Calculated properties

1. Mn₂Ni₂SeSTe₂ (P3m1), 2/2 SL: HSE03 (remark: doubtful) largest single-site spin moment (m_max) 4.314 Bohr magnetons
2. FeI2, sheet: HSEsol largest single-site spin moment (m_max) 3.565 Bohr magnetons
3. VTeSe, atomically thin sheet, bilayer, parallel stacking, Se above a hollow site: PBE+D3(BJ) largest single-site spin moment (m_max) 0.913 Bohr magnetons, interlayer binding energy of the bilayer 0.572 J m⁻²
4. double perovskite barium manganese tungstate: RPBE largest single-site spin moment (m_max) 4.078 Bohr magnetons; vs observed: ordered moment = 4.5 μB (for Mn, give or take 0.1, at 2 K, by neutron diffraction, on a powder)